Simulation summary

DFT-HSE06 run on HfGeSe3 (Pnma) finished: calculated Eg (direct) = 1.32 eV
DFT-HSE06 run on monoclinic Al2O5Sn (C2/c, No. 15) finished: calculated Eg (direct) = 5.27 eV, calculated energy gap including spin-orbit interaction = 5.23 eV
DFT-HSE06 run on tetragonal Ag2CdGeS4 (I-4, No. 82) finished: calculated Eg (direct) = 1.97 eV [experimental value: Ag2CdGeS4 (Pna21): band gap 2.32 eV (UV/vis/NIR diffuse reflectance)]
DFT-HSE06 run on tetragonal ordered Mg0.75Zn0.25Te (I-42m, No. 121) finished: calculated Eg (direct) = 3.00 eV, calculated energy gap including spin-orbit interaction = 2.71 eV
DFT-HSE06 run on trigonal Br6Na3Sc (P-31c, No. 163) finished: calculated Eg (direct) = 4.80 eV
DFT-HSE06 run on GaSiSe3 (R-3) finished: calculated Eg (direct) = 2.01 eV, calculated energy gap including spin-orbit interaction = 1.58 eV
r2SCAN+rVV10 run on ZrMo2O8 (P-3m1) finished: calculated Eg (direct) = 3.67 eV
DFT-HSE06 run on tetragonal ordered CdGe0.5Si0.5As2 (I-4, No. 82) finished: calculated Eg (direct) = 0.93 eV, calculated energy gap including spin-orbit interaction = 0.87 eV
DFT-HSE06 run on NASICON-type CsHf2O12P3 finished: calculated Eg (direct) = 7.12 eV
DFT-HSE06 run on triclinic Mg2O12Zr5 (P1, No. 1) finished: calculated Eg (direct) = 5.65 eV
DFT-HSE06 run on rhombohedral GeIn2O6Zn (R3, No. 146) finished: calculated Eg (direct) = 3.34 eV
DFT-HSE06 run on monoclinic GeO6Ta2 (C2/c, No. 15) finished: calculated Eg (direct) = 3.46 eV, D_calc = 7.76 g cm⁻³, energy above the convex hull of competing phases = 27 meV per atom